With DFT-r2SCAN, we obtain for CsTlPtCl3Br3 (space group R3m) a shear modulus (Hill average) of 6.91 GPa, a Young's modulus (Hill average) of 17.58 GPa, an elastic constant C11 of 23.06 GPa, an elastic constant C12 of 8.04 GPa and an elastic constant C13 of 6.52 GPa.
With MACE-MPA-0 (machine-learned potential), we obtain for TaNbN₂ (space group Pmm2) a shear modulus (Hill average) of 174.5 GPa, a Young's modulus (Hill average) of 458.5 GPa, a Poisson's ratio (Hill average) of 0.314, a longitudinal speed of sound in a polycrystal of 7.477 km/s, a transverse speed of sound in a polycrystal of 3.897 km/s and an elastic Debye temperature of 585.4 K.
Calculations on 3R graphite (C) (started as C2/m) with GFN1-xTB (tight binding) yield a shear modulus (Hill average) of 110.1 GPa, a Young's modulus (Hill average) of 274.4 GPa, an energy relative to the diamond structure of 212.2 meV/atom and a Poisson's ratio (Hill average) of 0.246. In experiments on C (Fd-3m), the Young's modulus is 1140 GPa (single crystal, GHz ultrasonic interferometry). In experiments on C (diamond, Fd-3m), the shear modulus is 530 GPa and the Poisson's ratio is 0.07 (CVD).
With MACE-MPA-0 (machine-learned potential), we obtain for cubic GaAs a shear modulus (Hill average) of 33.21 GPa, a Young's modulus (Hill average) of 85.06 GPa, an elastic constant C11 of 91.98 GPa, an elastic constant C12 of 50.91 GPa and an elastic constant C44 of 45.84 GPa. Experiment gives it a shear modulus of 46.6 GPa, a Young's modulus of 116 GPa, a C11 of 122.1 GPa (298 K), a C12 of 53.72 GPa (zincblende, single crystal, 298 K, adiabatic) and a C44 of 59.4 GPa (zinc blende).
Calculations on Pb₂TiSnO₆ (space group P4/mmm) with DFT-PBE yield a shear modulus (Hill average) of 83.39 GPa, a Young's modulus (Hill average) of 213.0 GPa, an elastic constant C11 of 276.1 GPa, an elastic constant C12 of 102.1 GPa and an elastic constant C13 of 104.5 GPa.
With MACE-MPA-0+D3(BJ) (machine-learned potential), we obtain for ScAl₃O₆ (space group R3) a shear modulus (Hill average) of 116.7 GPa, a Young's modulus (Hill average) of 295.9 GPa, an elastic constant C11 of 406.2 GPa, an elastic constant C12 of 165.6 GPa, an elastic constant C13 of 114.0 GPa and an elastic constant C33 of 330.1 GPa.
Calculations on In₄Al₂P₃As₃ (space group Cm) with DFT-PBEsol yield a shear modulus (Hill average) of 32.90 GPa, a Young's modulus (Hill average) of 84.78 GPa and a hole mass (harmonic mean over directions) of 0.133 m_e.
Calculations on Cd₂AsBr (space group P3m1) with PET-OMat-S (machine-learned potential) yield a shear modulus (Hill average) of 8.91 GPa, a Young's modulus (Hill average) of 23.42 GPa, an elastic constant C11 of 53.94 GPa, an elastic constant C12 of 29.82 GPa, an elastic constant C13 of 7.79 GPa and an elastic constant C33 of 21.36 GPa.
With MACE-MPA-0 (machine-learned potential), we obtain for NaFeNb₂O₆ (space group P4/mmm) a shear modulus (Hill average) of 77.28 GPa, a Young's modulus (Hill average) of 203.1 GPa, an elastic constant C11 of 366.2 GPa, an elastic constant C12 of 96.07 GPa, an elastic constant C13 of 88.10 GPa and an elastic constant C33 of 362.5 GPa.
With PET-MAD-S 1.6 (machine-learned potential), we obtain for TaNb₂C₃ (space group Immm) a shear modulus (Hill average) of 124.9 GPa, a Young's modulus (Hill average) of 317.3 GPa, a Poisson's ratio (Hill average) of 0.271, a longitudinal speed of sound in a polycrystal of 6.335 km/s, a transverse speed of sound in a polycrystal of 3.553 km/s and an elastic Debye temperature of 525.1 K.
Calculations on LaCuTi₂O₆ (space group P4/mmm) with MACE-MPA-0 (machine-learned potential) yield a shear modulus (Hill average) of 55.38 GPa, a Young's modulus (Hill average) of 152.3 GPa, an elastic constant C11 of 332.4 GPa, an elastic constant C12 of 119.5 GPa, an elastic constant C13 of 149.7 GPa and an elastic constant C33 of 326.6 GPa.
Calculations on Sb₂SSeTe (space group R3m) with PET-OMAD-S+D3(BJ) (machine-learned potential) yield a shear modulus (Hill average) of 21.73 GPa, a Young's modulus (Hill average) of 55.13 GPa, an elastic constant C11 of 68.74 GPa, an elastic constant C12 of 19.21 GPa, an elastic constant C13 of 30.92 GPa and an elastic constant C33 of 57.31 GPa.
Calculations on zinc-blende InP with DFT-PBE yield a shear modulus (Hill average) of 31.33 GPa, a Young's modulus (Hill average) of 79.94 GPa and an energy relative to the wurtzite structure of -5.71 meV/atom. Measurements on it find a shear modulus of 34.3 GPa (isotropic average of measured elastic constants) and a Young's modulus of 89 GPa.
Calculations on Y₃V₃Tl₂C₂ (space group P4̄m2) with PET-OMat-S (machine-learned potential) yield a shear modulus (Hill average) of 53.69 GPa, a Young's modulus (Hill average) of 132.8 GPa, an elastic constant C11 of 170.6 GPa, an elastic constant C12 of 34.57 GPa, an elastic constant C13 of 42.07 GPa and an elastic constant C33 of 178.9 GPa.
With GFN1-xTB (tight binding), we obtain for w-InN a shear modulus (Hill average) of 28.56 GPa, a Young's modulus (Hill average) of 76.23 GPa, an elastic constant C11 of 118.7 GPa, an elastic constant C12 of 56.94 GPa, an elastic constant C13 of 52.31 GPa and an elastic constant C33 of 130.8 GPa. Experiment gives InN (P63mc) a C12 of 104 GPa (298 K). Experiment gives InN (P63mc) a C11 of 225 GPa (film, grazing-incidence inelastic x-ray scattering), a C13 of 108 GPa (film, grazing-incidence inelastic x-ray scattering) and a C33 of 265 GPa (film, grazing-incidence inelastic x-ray scattering).
Calculations on cubic antiperovskite Ca₃NP with MACE-MPA-0 (machine-learned potential) yield a shear modulus (Hill average) of 47.95 GPa, a Young's modulus (Hill average) of 116.8 GPa, an elastic constant C11 of 134.0 GPa, an elastic constant C12 of 36.80 GPa, an elastic constant C44 of 47.51 GPa and a Poisson's ratio (Hill average) of 0.219.
With PET-MAD-S 1.6+D3(BJ) (machine-learned potential), we obtain for In₇P₃Sb₄ (space group R3m) a shear modulus (Hill average) of 22.82 GPa, a Young's modulus (Hill average) of 59.67 GPa, an elastic constant C11 of 85.18 GPa, an elastic constant C12 of 35.17 GPa, an elastic constant C13 of 31.86 GPa and an elastic constant C33 of 97.52 GPa.
Calculations on Zr2Co2BiSb (space group R3m) with DFT-PBE yield a shear modulus (Hill average) of 70.14 GPa, a Young's modulus (Hill average) of 177.7 GPa, an elastic constant C11 of 216.9 GPa, an elastic constant C12 of 77.33 GPa and an elastic constant C13 of 87.84 GPa.
Calculations on Cu₂ZnTiS₄ (space group I4̄2m) with PET-OMAD-S (machine-learned potential) yield a shear modulus (Hill average) of 17.32 GPa, a Young's modulus (Hill average) of 48.70 GPa, an elastic constant C11 of 100.7 GPa, an elastic constant C12 of 84.06 GPa, an elastic constant C13 of 76.23 GPa and an elastic constant C33 of 101.7 GPa.
Calculations on LiNbMoO₆ (space group R3) with DFT-PBE yield a shear modulus (Hill average) of 23.31 GPa, a Young's modulus (Hill average) of 62.12 GPa, an elastic constant C11 of 113.0 GPa, an elastic constant C12 of 21.12 GPa and an elastic constant C13 of 32.73 GPa.
With DFT-r2SCAN, we obtain for BaSrHfTiO₆ (space group P4/nmm) a shear modulus (Hill average) of 113.1 GPa, a Young's modulus (Hill average) of 279.4 GPa, an elastic constant C11 of 322.9 GPa, an elastic constant C12 of 110.4 GPa and an elastic constant C13 of 93.38 GPa.
With DFT (LDA), we obtain for cubic KGeI₃ a shear modulus (Hill average) of 12.95 GPa, a Young's modulus (Hill average) of 32.95 GPa, an elastic constant C11 of 56.44 GPa, an elastic constant C12 of 7.89 GPa and an elastic constant C44 of 8.27 GPa.
With DFT-PBEsol, we obtain for chalcopyrite ZnSiAs₂ a shear modulus (Hill average) of 44.28 GPa, a Young's modulus (Hill average) of 111.1 GPa, an elastic constant C11 of 116.7 GPa, an elastic constant C12 of 53.28 GPa and an elastic constant C13 of 55.98 GPa.
With GFN1-xTB (tight binding), we obtain for V₂C (space group Fd3̄m) a shear modulus (Hill average) of 42.78 GPa, a Young's modulus (Hill average) of 115.3 GPa, an elastic constant C11 of 175.9 GPa, an elastic constant C12 of 101.4 GPa and an elastic constant C44 of 46.91 GPa.
Calculations on GeSi₇C₈ (space group P3m1) with PET-OMat-S (machine-learned potential) yield a shear modulus (Hill average) of 178.5 GPa, a Young's modulus (Hill average) of 415.1 GPa, an elastic constant C11 of 467.2 GPa, an elastic constant C12 of 98.73 GPa, an elastic constant C13 of 48.90 GPa and an elastic constant C33 of 519.0 GPa.
With PET-OMat-S+D3(BJ) (machine-learned potential), we obtain for Mo₂Se₃Te (space group P3̄m1) (P-3m1 order with 24% unlike pairs) a shear modulus (Hill average) of 32.27 GPa, a Young's modulus (Hill average) of 80.30 GPa, a highest zone-centre vibration of the computed cell of 343.0 cm⁻¹, an energy relative to the P3m1 order with 6% unlike pairs of -0.258 meV/atom and a Poisson's ratio (Hill average) of 0.244.
With PET-OMAD-S (machine-learned potential), we obtain for HfTi₂VSi₈ (space group Pm) a shear modulus (Hill average) of 92.79 GPa, a Young's modulus (Hill average) of 227.1 GPa, a Poisson's ratio (Hill average) of 0.224, a longitudinal speed of sound in a polycrystal of 6.962 km/s, a transverse speed of sound in a polycrystal of 4.153 km/s and an elastic Debye temperature of 565.9 K.
With MACE-MPA-0 (machine-learned potential), we obtain for MnSnNBi (space group P3m1) (remark: not the ground state; doubtful: it relaxed to a cell whose proportions differ from the given one's by over 8%) a shear modulus (Hill average) of 6.73 GPa, a Young's modulus (Hill average) of 19.09 GPa, an elastic constant C11 of 65.15 GPa, an elastic constant C12 of 29.75 GPa, an elastic constant C13 of 21.53 GPa and an elastic constant C33 of 74.25 GPa.
With MACE-MPA-0+D3(BJ) (machine-learned potential), we obtain for W₄Se₅Te₃ (space group Cm) a shear modulus (Hill average) of 35.75 GPa, a Young's modulus (Hill average) of 90.66 GPa and a Poisson's ratio (Hill average) of 0.268.
With r2SCAN+rVV10, we obtain for beta-Y₂Si₂O₇ (space group C2/m) a shear modulus (Hill average) of 61.43 GPa, a Young's modulus (Hill average) of 162.1 GPa, an energy relative to the P21/m structure of -3.43 meV/atom, a Poisson's ratio (Hill average) of 0.319 and a longitudinal speed of sound in a polycrystal of 7.571 km/s. As measured, it has a shear modulus of 65 GPa, a Young's modulus of 170 GPa and a Poisson's ratio of 0.32.
Calculations on La₃InO (space group Pm3̄m) (on the lattice of Pr3InO) with MACE-MPA-0 (machine-learned potential) yield a shear modulus (Hill average) of 39.26 GPa, a Young's modulus (Hill average) of 100.5 GPa, an elastic constant C11 of 131.5 GPa, an elastic constant C12 of 48.39 GPa, an elastic constant C44 of 37.80 GPa and a Poisson's ratio (Hill average) of 0.280.
Calculations on β-Sn₃N₄ with PET-MAD-S 1.6 (machine-learned potential) yield a shear modulus (Hill average) of 33.81 GPa, a Young's modulus (Hill average) of 92.46 GPa, an elastic constant C11 of 150.4 GPa, an elastic constant C12 of 106.0 GPa, an elastic constant C13 of 71.44 GPa and an elastic constant C33 of 257.3 GPa. Experimentally, Sn3N4 (γ, spinel, Fd-3m) has a shear modulus of 64 GPa (nanoindentation).